We ran SG4 on B$_{5}$N$_{3}$PAs in Imm2, No. 44 (applied [001]–[100] shear of +0.75%) and found that its energy relative to the unstrained cell is 0.354 meV/atom and its shear stress is 1.844 GPa. When HfZn$_{3}$ in Pm$\bar{3}$m, No. 221 is calculated with HISS, the bulk modulus is 107 GPa. When silicon carbide in Cmmm, No. 65 (at a pressure of 4 GPa) is calculated with DFT-LDA, the volume is 13.7 Å³/atom. In experiments on SiC (R3m) at ambient pressure, the volume is 10.36 Å³/atom (diffraction). When InAl$_{4}$P$_{3}$As$_{2}$ in Imm2, No. 44 ((001) plane strained biaxially by -3.6%, remaining dimensions unchanged) is calculated with r2SCAN meta-GGA, the computed smallest direct gap is 1.881 eV. We ran r2SCAN meta-GGA on AlB$_{3}$N$_{4}$ in P$\bar{4}$m2, No. 115 (-1.5% [110] uniaxial strain) and found that its volume is 6.9 Å³/atom. When LaScZn$_{4}$ in P6/mmm, No. 191 is calculated with GGA-PBEsol, the phonon-limited resistivity at 300 K is 66.9 μΩ cm. We ran HSE06 hybrid DFT on B$_{4}$P$_{2}$AsSb in Amm2, No. 38 (at a pressure of 2.5 GPa) and found that its computed band gap is 1.27 eV. We ran HSE06 hybrid DFT on LaPdMnGe$_{2}$ in I$\bar{4}$m2, No. 119 (biaxial ε$_{∥}$ = -1%, (110) plane) (remark: without LO-TO splitting) and found that its highest zone-center phonon frequency is 238 cm-1.